Simulation summary

We ran HSE06 on K2ThCu2S4 (C2/m) (at 4.5 GPa) and found that its lattice constant a is 14.22 Å, its lattice constant b is 3.937 Å, its c-axis lattice parameter is 7.320 Å, its D<sub>calc</sub> is 4.877 g/cm^3, its average nearest-neighbor distance is 2.564 Å and its minimum first-shell coordination distance d<sub>min</sub> of S is 2.344 Å. When K2ThCu2S4 (C2/m) is measured, a = 14.522, b = 4.026, c = 7.566 Å (on the paper's own axes).

When In<sub>2</sub>AlP<sub>2</sub>Sb (No. 164) is calculated with r²SCAN, the lattice constant a is 3.817 Å, the c-axis lattice parameter is 10.21 Å, the D<sub>calc</sub> is 5.675 g/cm^3 and the average nearest-neighbor distance is 2.715 Å.

When chalcopyrite AgGaS2 (I-42d) (-4.5% biaxial strain in the (001) plane) is calculated with r²SCAN, the lattice constant a is 5.497 Å, the c-axis lattice parameter is 11.07 Å, the D<sub>calc</sub> is 4.798 g/cm^3, the average nearest-neighbor distance is 2.335 Å, the minimum first-shell coordination distance d<sub>min</sub> of S is 2.278 Å and the distance from sulfur to the furthest atom in its first coordination sphere is 2.505 Å. As measured, unstrained AgGaS2 (chalcopyrite, I-42d) has a = 5.755, c = 10.28 Å (298 K) and a density of 4.72 g/cm³ (X-ray).

When MgZn<sub>3</sub>S<sub>2</sub>Se<sub>2</sub> (No. 160) is calculated with r²SCAN, the lattice constant a is 3.946 Å, the c-axis lattice parameter is 38.98 Å, the D<sub>calc</sub> is 4.193 g/cm^3, the average nearest-neighbor distance is 2.401 Å, the minimum first-shell coordination distance d<sub>min</sub> of S is 2.333 Å and the distance from sulfur to the furthest atom in its first coordination sphere is 2.452 Å.

When CsInW<sub>2</sub>O<sub>8</sub> (No. 164) is calculated with r²SCAN, the lattice constant a is 5.900 Å, the c-axis lattice parameter is 8.117 Å, the D<sub>calc</sub> is 5.044 g/cm^3, the average nearest-neighbor distance is 1.922 Å, the minimum first-shell coordination distance d<sub>min</sub> of In is 2.130 Å and the distance from indium to the furthest atom in its first coordination sphere is 2.130 Å.

We ran r²SCAN on YNiCuZn (R3m) and found that its lattice constant a is 4.154 Å, its c-axis lattice parameter is 13.54 Å, its D<sub>calc</sub> is 6.807 g/cm^3 and its average nearest-neighbor distance is 2.516 Å.

When InSe (C2/m) (+0.75% biaxial strain in the (100) plane) is calculated with HSE06+D3, the lattice constant a is 11.49 Å, the lattice constant b is 4.104 Å, the c-axis lattice parameter is 5.150 Å, the D<sub>calc</sub> is 5.618 g/cm^3, the average nearest-neighbor distance is 2.667 Å and the minimum first-shell coordination distance d<sub>min</sub> of In is 2.667 Å. In experiments on unstrained InSe (phase not stated), the density is 5.55 g/cm³.

When Ag2ZnSiS4 (Pc) is calculated with r²SCAN, the lattice constant a is 6.427 Å, the lattice constant b is 6.553 Å, the c-axis lattice parameter is 10.16 Å, the D<sub>calc</sub> is 4.356 g/cm^3, the average nearest-neighbor distance is 2.258 Å and the β angle of the conventional unit cell is 128.8 deg. Measurements on it find a density of 4.366 g/cm³ (monoclinic, calculated from X-ray cell).

When AgCuAl<sub>6</sub> (No. 225) is calculated with r²SCAN, the lattice constant a is 7.930 Å, the D<sub>calc</sub> is 4.439 g/cm^3 and the average nearest-neighbor distance is 2.804 Å.

We ran r²SCAN on Cs<sub>2</sub>NaIrCl<sub>6</sub> (No. 225) and found that its lattice constant a is 10.31 Å, its D<sub>calc</sub> is 4.200 g/cm^3, its average nearest-neighbor distance is 2.668 Å, its minimum first-shell coordination distance d<sub>min</sub> of Cs is 3.652 Å and its distance from cesium to the furthest atom in its first coordination sphere is 3.652 Å.

We ran r²SCAN on BaPt5 (P6/mmm) and found that its lattice constant a is 5.581 Å, its c-axis lattice parameter is 4.311 Å, its D<sub>calc</sub> is 15.89 g/cm^3, its average nearest-neighbor distance is 2.779 Å and its mean separation ⟨d⟩ between platinum and its 6 closest neighbors is 2.711 Å. Measurements on BaPt5 (P6/mmm) find a = 5.51, c = 4.34 Å (quoted from Pearson's handbooks) and a density of 16.21 g/cm³ (CaCu5 type, X-ray density, X-ray powder diffraction).

We ran r²SCAN on W<sub>2</sub>MoSi<sub>6</sub> (No. 21) and found that its lattice constant a is 4.582 Å, its lattice constant b is 7.941 Å, its c-axis lattice parameter is 6.600 Å, its D<sub>calc</sub> is 8.742 g/cm^3 and its average nearest-neighbor distance is 2.559 Å.

When CsTe (No. 55) is calculated with r²SCAN, the lattice constant a is 6.206 Å, the lattice constant b is 11.72 Å, the c-axis lattice parameter is 5.053 Å, the D<sub>calc</sub> is 4.708 g/cm^3, the average nearest-neighbor distance is 3.322 Å and the mean separation ⟨d⟩ between cesium and its 11 closest neighbors is 4.000 Å. Experimentally, CsTe (Pbam) has a = 11.629, b = 6.128, c = 4.96 Å (Rietveld refinement of powder diffraction data, on the paper's own axes).

When silicon diselenide (No. 72) (at 4 GPa) is calculated with HSE06+D3, the lattice constant a is 5.588 Å, the lattice constant b is 8.927 Å, the c-axis lattice parameter is 5.709 Å, the D<sub>calc</sub> is 4.339 g/cm^3, the average nearest-neighbor distance is 2.258 Å and the minimum first-shell coordination distance d<sub>min</sub> of Se is 2.258 Å. Experimentally, SiSe2 (Ibam) has a = 6.003 Å (quoted from Pearson's Handbook, on the paper's own axes). Experimentally, SiSe2 (Ibam) at ambient pressure has a density of 3.65 g/cm³.

When YSeO3F (P21/m) (+0.75% uniaxial strain along [100]) is calculated with r²SCAN, the lattice constant a is 4.419 Å, the lattice constant b is 7.010 Å, the c-axis lattice parameter is 6.550 Å, the D<sub>calc</sub> is 3.868 g/cm^3, the average nearest-neighbor distance is 1.863 Å and the minimum first-shell coordination distance d<sub>min</sub> of Y is 2.201 Å.

We ran r2SCAN+rVV10 on 1T-manganese diselenide (+2.25% equibiaxial strain in (0001)) and found that its lattice constant a is 3.653 Å, its c-axis lattice parameter is 5.498 Å, its D<sub>calc</sub> is 5.565 g/cm^3, its average nearest-neighbor distance is 2.506 Å, its minimum first-shell coordination distance d<sub>min</sub> of Se is 2.506 Å and its distance from selenium to the furthest atom in its first coordination sphere is 2.506 Å.